LAK run on CrHf4N5 (No. 87) finished: magnetic moment = 0.30 μ_B/atom
LDA run on FeCoNi2B2 (Fmm2), +2.25% shear strain between [100] and [010] finished: magnetic moment = 0.57 μ_B/atom
PBE+U run on Ag2BaO7V2 (No. 139) finished: magnetic moment = 0.00 μ_B/atom
optB86b-vdW run on cubic perovskite BaO3Ru, at p = 6 GPa finished: magnetic moment = 0.22 μ_B/atom; vs experiment: BaO3Ru (3C cubic perovskite, Pm-3m) at ambient pressure: saturation moment per atom 0.16 μB
SCAN run on FOTi (No. 166), (0001) biaxial strain, ε = +0.5% finished: magnetic moment = 0.33 μ_B/atom
HSEsol run on TiReTe4 (P-6m2), at 0.5 GPa finished: magnetic moment = 0.09 μ_B/atom
PBE run on Fe2SnV (No. 139), +1.5% biaxial (100) strain at constant perpendicular cell length finished: magnetic moment = 0.00 μ_B/atom
r2SCAN run on BaF6FeNa (No. 163) finished: magnetic moment = 0.56 μ_B/atom
HSEsol run on Sr2HfRuO6 (I4/m) finished: magnetic moment = 0.20 μ_B/atom
r2SCAN run on Cu3Li4NbO8 (No. 12) finished: magnetic moment = 0.22 μ_B/atom
r2SCAN run on V2NiGaN (P4/mmm), on the lattice of Mn2NiGaN finished: magnetic moment = 0.00 μ_B/atom
PBE run on Cd3NiY10 (No. 194) finished: magnetic moment = 0.00 μ_B/atom
LAK run on Ir2O8RuTa (No. 35) finished: magnetic moment = 0.08 μ_B/atom
PBE run on FeS4Ta (No. 65) finished: magnetic moment = 0.00 μ_B/atom
PBE run on O3TiY (No. 156), at p = 20 GPa finished: magnetic moment = 0.20 μ_B/atom; vs experiment: O3TiY (phase not stated) at ambient pressure: saturation moment per atom 0.168 μB (single crystal, 4.2 K)
PBEsol run on KCoF3 (P4/mmm), -0.8% uniaxial strain along [110] finished: magnetic moment = 0.00 μ_B/atom
PBE+U run on Ba2Cr6O15Sr (No. 5) finished: magnetic moment = 0.50 μ_B/atom
PBEsol run on Ba3CoO9Ta2 (No. 164) finished: magnetic moment = 0.20 μ_B/atom; vs experiment: saturation moment per atom 0.1033 μB (hexagonal (trigonal) triple perovskite, powder, 2.1 K, magnetisation isotherm)
r2SCAN run on CuAu-I-type MnNi, at p = 9 GPa finished: magnetic moment = 0.00 μ_B/atom
PBEsol run on CoNi2Ru (No. 216), with the lattice vectors of MnCoNi2 finished: magnetic moment = 0.82 μ_B/atom
PBE run on Ba2MnNiO6 (No. 123), uniaxial strain ε = -0.5% along [110] finished: magnetic moment = 0.41 μ_B/atom
optB86b-vdW run on Al2CoRh (No. 123) finished: magnetic moment = 0.05 μ_B/atom
PBEsol run on TiCo (Pm-3m), -0.75% biaxial strain in the (001) plane finished: magnetic moment = 0.34 μ_B/atom
PBE run on CrO3V (No. 155), +2% biaxial (0001) strain at constant perpendicular cell length finished: magnetic moment = 0.00 μ_B/atom
HSE06 run on FeLa2O6Sc (No. 123) finished: magnetic moment = 0.30 μ_B/atom
PBE+U run on K4Ni2O6V (No. 12) finished: magnetic moment = 0.08 μ_B/atom
mBJ run on Al3O6V (No. 146), (0001) biaxial strain, ε = +2% finished: magnetic moment = 0.20 μ_B/atom
PBE+U run on F6NaPtV (No. 102) finished: magnetic moment = 0.00 μ_B/atom
WC run on westerveldite (AsFe), +2.4% biaxial (010) strain at constant perpendicular cell length finished: magnetic moment = 0.00 μ_B/atom
PBE+U run on LuGdNi8B2 (P6/mmm) finished: magnetic moment = 0.59 μ_B/atom
PBE run on Cr2CuSe4 (No. 227) finished: magnetic moment = 0.74 μ_B/atom; vs experiment: saturation moment per atom 0.706 μB (normal spinel)
LDA+U run on BiFeO3 (No. 99), (001) biaxial strain, ε = +1.6% finished: magnetic moment = 0.00 μ_B/atom; vs experiment: BiFeO3 (perovskite): saturation moment per atom 0.01 μB (in a saturating field, 5 K, weak ferromagnetism of canted antiferromagnet, epitaxial film, SQUID magnetometry)